Simulation summary

According to PBEsol, harmonic, CsRbCoH₅ [P2₁/m, no. 11] has a minimum PBEsol ω_opt at Γ (< 0 if imaginary) of 38 cm^-1, an ω_max(Γ) (PBEsol, no NAC) of 1853 cm^-1, a PBEsol-calculated frequency of the lowest-lying cell-doubling phonon (negative for an unstable mode) of 21 cm^-1, a largest imaginary phonon frequency from PBEsol (shown as negative, 0 if none) of 0 cm^-1, an ω_max (PBEsol phonons) of 1867 cm^-1 and an average phonon wavenumber in GGA-PBEsol of 669 cm^-1.
According to r2SCAN+rVV10, alpha-gallium nitride (remark: without LO-TO splitting) has a highest Γ-point phonon frequency of 701 cm^-1. When it is measured, the highest zone-centre phonon is 692 cm⁻¹ (300 K, inelastic x-ray scattering).
At the HSE06 level, calcite lutetium borate shows a calculated Eg^dir of 7.28 eV, a ρ of 6.83 g/cm^3 and an E_hull (compound itself excluded from the hull) of 18 meV per atom. In the lab, LuBO3 (phase not stated) shows a density of 6.9 g/cm³.
At the r2SCAN level, PbUO2F4 [P-3m1] shows a net magnetic moment μ of 0.0 μ_B/atom.
According to r2SCAN, Zn₆Ge₃Se₅S₇ [P1, no. 1] has an average volume per atom of 22 Å³/atom.
According to HSE06, CoTeCl [C2/m, no. 12] has a calculated electronic band gap of 1.6 eV.
At the a calculation of effective masses (r2SCAN on HSE06+D3's structure, without spin-orbit coupling) level, indium oxyiodide [Pmmn, no. 59] shows an effective hole mass mh* along the direction of smallest mass of 0.36 m₀, a mh* along the heaviest direction of 33.36 m₀, a splitting between the top two valence bands at the VBM of 0.22 eV, a smallest splitting between the lowest and next conduction bands near the conduction band minimum of 2.08 eV and a minimum energy spacing between the highest and second-highest valence bands near the band edge of 0.00 eV.
At the r2SCAN level, NP-LaPtSn shows an average volume per atom of 24 Å³/atom. In the lab, it shows a volume of 23.63 Å³/atom (diffraction).
At the r2SCAN+rVV10 level, CuAsTe [Pnma, no. 62] shows a net magnetic moment μ of 0.0 μ_B/atom.
At the PBEsol level, Th₂Sb₂AsS [P4mm, no. 99] shows a net magnetic moment μ of 0.0 μ_B/atom.
At the r2SCAN level, antiperovskite La₃PbC shows a ρ of 7.34 g/cm^3, an E_hull (compound itself excluded from the hull) of -37 meV per atom, a cohesive energy of 5.03 eV/atom and a total DOS at the Fermi energy of 0.49 per eV per atom.
At the Boltzmann equation in r2SCAN level, DyYO₂Te [P2₁/c, no. 14] (temperature: 300) shows a BTE-calculated mean phonon thermal conductivity κph at 300 K using the r²SCAN functional of 4.49 W/(m K), a lattice thermal conductivity along the least conductive direction at 300 K (r2SCAN) of 1.29 W/(m K), a κph anisotropy (most conductive over least conductive direction) at T = 300 K in r2SCAN of 5.3, a mean fractional phonon linewidth ⟨Γ/ω⟩ at T = 300 K from r²SCAN of 1.5 % and a r2SCAN BTE coherent share of κ_lat at 300 K of 7 %.
According to r2SCAN, LiSi₈ [Imm2, no. 44] has a formation enthalpy of 0.1 eV/atom.
At the r2SCAN+rVV10 level, Na3(BF4)F2 [P21/m] shows a net magnetic moment μ of 0.0 μ_B/atom.
At the r2SCAN level, Mg₃In₂N [R3̄m, no. 166] shows a calculated electronic band gap of 0.0 eV.
According to r2SCAN, Zr₂NbSb [I4̄2m, no. 121] has a ρ of 7.67 g/cm^3, an E_hull (compound itself excluded from the hull) of 132 meV per atom, a cohesive energy of 5.52 eV/atom and a total DOS at the Fermi energy of 1.00 per eV per atom.
At the r2SCAN+rVV10 level, HgTe₂O₅ [P2₁, no. 4] shows an exfoliation energy per unit area of 29.4 meV/Å².
According to r2SCAN, of the electrons alone, at long wavelengths, Ba₂HfS₄ [I4/mmm, no. 139] has a Δn of 0.117 and a refractive index n of 2.479.
At the r2SCAN level, Mg₂OsH₆ [R3̄, no. 148] shows a formation enthalpy of -0.4 eV/atom.
According to r2SCAN, LuIr2Si2 [P4/nmm] has an average volume per atom of 16 Å³/atom.
At the r2SCAN, of the electrons alone, at long wavelengths level, sodium hexafluoroantimonate [P312, no. 149] shows a refractive index n of 1.377 and a Δn of 0.003.
At the a learned potential, which relaxed it where DFT didn't level, Nb₂CuBe₃ [R3̄m, no. 166] shows a MLIP-optimized volume of 11.95 Å³/atom, a formation energy after relaxation with a machine-learned potential only of -0.125 eV/atom and an energy above hull (E_hull) from relaxation with only a machine learning interatomic potential of 40 meV per atom.
At the r2SCAN+U level, perovskite NaVF₃ shows a net magnetic moment μ of 0.0 μ_B/atom.
At the r2SCAN+D4 level, La₂O(IO₃)(IO₄) [Pca2₁, no. 29] (remark: without LO-TO splitting) shows a highest Γ-point phonon frequency of 797 cm^-1.